DFT results

At the r2SCAN+rVV10 level, LuBiO3 [R3c] shows a volume per atom of 14.9 Å^3/atom. According to r2SCAN meta-GGA, Pd4Y5 [Cmcm] has a volume per atom of 24.4 Å^3/atom. At the r2SCAN+U level, Cs2CoFe2O6 [I-42d] shows a ρ of 4.11 g cm⁻³ and an energy above the convex hull of competing phases of 26 meV atom⁻¹. According to r2SCAN+rVV10, rock-salt holmium monosulfide has an enthalpy of formation of -2.29 eV atom⁻¹. At the r2SCAN meta-GGA level, Al4C6Zr3 [R-3m] shows a ρ of 4.76 g cm⁻³, a cohesive energy of 6.52 eV atom⁻¹ and a N(EF) of 0.147 per eV per atom. At the r2SCAN+rVV10 level, FeCl3 (iron(III) chloride) [P6_3/mcm] shows a volume per atom of 23.5 Å^3/atom. As measured, FeCl3 (R-3) has a volume of 23.12 Å³/atom (diffraction). According to DFT (PBE), K3Se4Ta [P-43m] has an enthalpy of formation of -1.10 eV atom⁻¹. According to r2SCAN+rVV10, Cl4ORb2Se [Cmcm] has an enthalpy of formation of -1.48 eV atom⁻¹.